Simulation summary

monoclinic lanthanum platinum germanide (LaPt2Ge2) (space group P21/c)
functional: r2SCAN
ΔHf: -1.0 eV/atom

tetragonal ytterbium iridium silicide (YbIr2Si2) (space group I4/mmm)
functional: r2SCAN
maximum atomic magnetic moment μ_max: 0.26 μ_B
μ0M: 0.04 T
magnitude of the spin polarization at the Fermi level: 50 %
ferromagnetic stabilization energy relative to the lowest competing magnetic order: 2 meV per magnetic atom

orthorhombic barium cobalt oxide (Ba4CoO5) (space group Cmcm)
functional: r2SCAN+U
volume: 19 Å³ per atom

antifluorite Na2Se
functional: r2SCAN+rVV10
volume: 26 Å³ per atom
measured: volume 26.31 Å³/atom (diffraction)